DFT results

## Cs₄AsI [Imma, #74]
PBEsol results
enthalpy of formation: -0.76 eV/atom

## SiSe₂ [C222₁, #20]
rVV10 results
enthalpy of formation: -0.24 eV/atom
experimental value: SiSe2 (Ibam): formation enthalpy = -180 kJ/mol, or -0.61 eV/atom (298 K, thermochemical tables)

## MgGeN₂ [R3̄m, #166]
RPA@r2SCAN results
enthalpy of formation: -0.47 eV/atom

## LuCu₆Se₈ [Fm3̄m, #225]
PBEsol results
enthalpy of formation: -0.25 eV/atom

## NaCl-type InP
r2SCAN+rVV10 results
enthalpy of formation: -0.11 eV/atom
experimental value: InP (sphalerite, F-43m): formation enthalpy = -22 kcal/mol (298 K)

## MgY₂Ni₉ [R3m, #160]
r²SCAN results
remark: doubtful
enthalpy of formation: -0.32 eV/atom

## Fe₃TlCd₂ [P4/mmm, #123]
HSE06 results
remark: doubtful: it includes the strain energy of another functional's geometry
enthalpy of formation: 0.36 eV/atom

## C₁₄H₁₄N₄O₄ [P1̄, #2]
SevenNet-l3i5+D3(BJ) (machine-learned potential) results
remark: doubtful: it relaxed to a cell whose proportions differ from the given one's by over 8%
enthalpy of formation: -0.27 eV/atom

## NbRuCoAl [F4̄3m, #216]
MS-PBEl results
enthalpy of formation: -0.58 eV/atom

## Mo₂TiSe₃Te₃ [P3m1, #156]
HSE06 results
remark: doubtful: it includes the strain energy of another functional's geometry
enthalpy of formation: -0.46 eV/atom

## Y2NiZn [P4/mmm]
PBEsol results
enthalpy of formation: -0.36 eV/atom

## Ga₂B₂P₃Sb [R3m, #160]
LAK results
remark: doubtful: it includes the strain energy of another functional's geometry
enthalpy of formation: -0.16 eV/atom